At the DFT (PBEsol) level, AlB2N3 in #119 (under 6 GPa) shows a lowest ω_opt(Γ) (< 0 if imaginary) of 330.1 1/cm, a lattice thermal conductivity (κxx + κyy + κzz)/3 at 300 K of 218.9 W/mK, an in-plane (⊥ c) lattice thermal conductivity at 300 K of 253.0 W/mK and an average lattice thermal conductivity of the isotopically pure crystal at 300 K of 234.5 W/mK.

At the HSEsol+SOC level, PdSi in P4/nmm shows a volume per atom of 13.8 Å^3/atom. Experiment gives PdSi (Pnma) a volume of 14.51 Å³/atom (diffraction).

According to r2SCAN meta-GGA, RbLiZnF6 in #149 (+0.75% strain applied along the [0001] axis) has a unit-cell edge length a of 5.116 Å, a unit-cell edge length c of 6.139 Å, a crystal density of 3.243 g/cm3, a ⟨dNN⟩ of 1.996 Å, a shortest bond length from Zn to its first coordination sphere of 1.885 Å and a first-shell Zn bond distance (max.) of 1.885 Å.

At the GFN1-xTB (tight binding) level, Al2Ga2As3Sb in Amm2 shows a volume per atom of 23.9 Å^3/atom.

According to PBEsol+SOC, L12 MnPt3 ((110) in-plane biaxial strain of -0.8%) has a DOS near EF (about ±0.2 eV) of 0.856 states/eV per atom, a largest on-site spin moment of 3.680 μ_B and a maximum absolute local orbital moment of 0.020 μ_B. Experiment gives unstrained MnPt3 (Pm-3m) an ordered moment of 3.72 μB (for Mn, Mn site, incompletely ordered alloy, polarized neutron diffraction).

According to r2SCAN meta-GGA, Y3Bi5O4 in C2 (on the lattice of Y3Sc5O4) has a ⟨dNN⟩ of 2.240 Å and an average Bi-site bond length (3 nearest neighbors) of 2.586 Å.

At the HSE06 hybrid DFT level, YRh2PtB in P4/mmm shows a theoretical VBM–CBM gap of 0.00 eV.

At the GW (G₀W₀@HSE06) level, B4P3N in #44 ((010) in-plane biaxial strain of +1%) shows a theoretical VBM–CBM gap of 1.15 eV.

At the DFT-LDA level, SrPdO3 in #12 shows a theoretical Eg^dir of 1.542 eV.

According to rVV10, P2Se in P21/m has a lowest ω_opt(Γ) (< 0 if imaginary) of 60.89 1/cm.

At the MACE-MPA-0 (machine-learned potential) level, Cs2BaPtO4 in I-4m2 (remark: without LO-TO splitting) shows a top zone-centre optical mode of 614 1/cm.

According to HSE06 hybrid DFT, ZrNb2N3 in #187 has a DOS near EF (about ±0.4 eV) of 0.227 states/eV per atom.

According to r2SCAN+SOC, Mg4RhAg in #123 has a DOS near EF (about ±0.2 eV) of 0.268 states/eV per atom.

At the PET-OMat-S (machine-learned potential) level, BaIn3Sb in #107 (remark: doubtful: it relaxed to a cell whose proportions differ from the given one's by over 8%) shows a Γ-point frequency of the computational cell's topmost phonon branch of 128.3 1/cm.

According to HSE06 hybrid DFT, WRu3 in P63/mmc (on the lattice of TaRu3) has a lowest ω_opt(Γ) (< 0 if imaginary) of 28.57 1/cm.

At the DFT-LDA level, copper selenophosphate (Cu3PSe4) in #215 shows a volume per atom of 19.6 Å^3/atom. Experiment gives Cu3PSe4 (Pmn21) a volume of 20.39 Å³/atom (diffraction).